According to PET-OMat-S (machine-learned potential), tetragonal Cd2SnS4 (I-42m) has a ΔEf of -0.51 eV per atom.
At the HISS+SOC level, LaC2 (Fmmm) shows a volume of 17.0 Å³/atom. Experiment gives LaC2 (I4/mmm) a volume of 16.95 Å³/atom (diffraction).
At the r²SCAN+rVV10 level, trigonal InGeCrF6 (P3) (uniaxially strained by +1.5% along [11-20]) (remark: doubtful) shows a magnetization M of 0.33 μ_B/atom.
According to r²SCAN, rhombohedral Ca2Pd3Au (R-3m) has a cell parameter a of 5.490 angstrom, a unit cell dimension c of 13.35 angstrom, a density ρ of 8.528 g/cc and a mean distance to the closest neighbouring atom of 2.890 angstrom.
At the SCAN+rVV10 level, cubic PdIn2 (Fm-3m) shows a volume of 21.2 Å³/atom.
At the PBE0 level, rhombohedral ordered Sc0.4In0.4Al0.2N (R-3m) (at 4.5 GPa) shows a calculated energy band gap of 3.36 eV.
At the MACE-MPA-0 (machine-learned potential) level, orthorhombic TaV2Ir3Rh3Zn3 (Imm2) shows a ΔEf of -0.48 eV per atom.
According to LDA, tetragonal RuIr (P4/nmm) has an average DOS within approximately ±0.2 eV of the Fermi level of 0.856 states/eV per atom and a mean magnitude of the group velocity on the Fermi surface of 6.619 10⁵ m/s.
At the SG4 level, rhombohedral ordered In0.2Ga0.8P0.8Sb0.2 (R3m) shows a volume of 22.6 Å³/atom.
According to vdW-DF-cx, 1T-TaS2 (P-3m1) (remark: without LO-TO splitting) has a highest-frequency Γ mode without LO–TO splitting of 373 1/cm. When TaS2 (2H, P63/mmc) is measured, the highest zone-centre phonon is 404 cm⁻¹ (single crystal, 300 K, Raman spectroscopy).
At the r²SCAN+rVV10 level, hexagonal ordered Ge0.5Si0.5C (P-6m2) (at 1.5 GPa) shows a volume of 14.3 Å³/atom.
At the r²SCAN level, rhombohedral ordered SnS0.25Se0.25Te0.5 (R-3m) shows a cell parameter a of 4.349 angstrom, a unit cell dimension c of 42.35 angstrom, a density ρ of 6.040 g/cc, a mean distance to the closest neighbouring atom of 3.028 angstrom, a minimum first-shell distance around S of 2.947 angstrom and a longest S–X distance (X = first-shell neighbor) of 2.947 angstrom.
According to PBEsol, tetragonal In2PBi (I-42d) has a lowest zone-center optical phonon frequency (negative if imaginary) of 31.70 1/cm, a mean phonon thermal conductivity κph at a temperature of 300 K of 4.359 W/m-K, a phonon thermal conductivity perpendicular to the c-axis at room temperature of 4.630 W/m-K, a κL along the c axis at room temperature of 3.817 W/m-K and an average κL at room temperature (isotopically pure) of 4.361 W/m-K.
At the PBEsol level, trigonal Hg3SSe2 (P3m1) (remark: without LO-TO splitting) shows a highest-frequency Γ mode without LO–TO splitting of 264 1/cm.
According to MACE-MPA-0 (machine-learned potential), rhombohedral CaIn2SnO6 (R3) ((10-10) biaxial strain, ε = -0.75%) has a volume of 13.4 Å³/atom.
According to DD-RSH-CAM, rhombohedral ordered Mg0.5Cd0.5S0.5Se0.5 (R3m) ((0001) biaxial strain, ε = -1.5%) has a calculated lowest direct bandgap of 2.765 eV.